Simulation summary

With r²SCAN+D3(BJ), we obtain for orthorhombic GaB$_{3}$N$_{3}$As in Pmm2 a V/N of 12.2 Å3/atom.
With PBEsol, we obtain for Li4BaN2 in I41/amd (+0.5% biaxial strain in the (110) plane) a total energy per atom referenced to zero strain of 0.126 meV/atom and a mean in-plane stress σ$_{∥}$ (positive = tensile) of 0.427 GPa.
With revTPSS, we obtain for MnCoPd6 in P4/mmm an electronic density of states near the Fermi level (within about 0.2 eV) of 0.908 states/eV per atom, an electron spin polarization in an energy window around E$_{F}$ of -24.57 % and a maximum site-projected spin moment of 3.969 μB.
Calculations on RbAlO2 in Fd-3m with LDA yield a V/N of 15.9 Å3/atom. As measured, RbAlO2 (Fd-3m) has a volume of 15.47 Å³/atom (diffraction).